{"formula": "C15 CaAl2", "sg": "Fd-3m", "case": "+2% biaxial strain in the (001) plane", "xc": "PBEsol", "density of states within about 0.2 eV of the Fermi level [states/eV per atom]": 0.461, "energy relative to the unstrained cell [meV/atom]": 6.845, "mean in-plane stress, positive in tension [GPa]": 2.506}
{"formula": "C3Sn3N8", "sg": "P-6, #174", "case": "under 10 GPa", "xc": "HSE06@PBE", "calculated band gap [eV]": 1.41}
{"formula": "delta-vanadium pentoxide", "sg": "C2/c, #15", "xc": "MACE-MPA-0 (machine-learned potential)", "volume [Å³ per atom]": 10.9, "measured": "V2O5 (Pmmn): volume = 12.80 Å³/atom (292 K, diffraction)"}
{"formula": "diplatinum silicide (Pt2Si)", "sg": "P6_3/mmc, #194", "case": "lattice parameters set to Ni2Si values", "xc": "PBEsol", "density of states within about 0.2 eV of the Fermi level [states/eV per atom]": 0.346}
{"formula": "CoNiSi2", "sg": "Pmn2_1, #31", "xc": "PW91", "volume [Å³ per atom]": 12.1}
{"formula": "SnGeSe2", "case": "sheet, uniaxial ΔL/L0 = +3.2% along the in-plane direction orthogonal to a shortest lattice vector", "xc": "PBEsol", "lattice constant a [Å]": 4.009, "lattice constant b [Å]": 4.369, "mean distance to the nearest neighbour [Å]": 2.597, "height between the outermost atoms [Å]": 2.666, "shortest distance from Se to its first shell of neighbours [Å]": 2.520, "longest distance from Se to its first shell of neighbours [Å]": 3.123}
{"formula": "WNi", "sg": "P4/mmm, #123", "case": "biaxially strained by -3.6% in the (001) plane", "xc": "PBEsol", "strain normal to the (001) plane [%]": 4.771}
{"formula": "TlGaSeTe", "sg": "P4/mbm, #127", "xc": "PBEsol", "volume [Å³ per atom]": 27.5}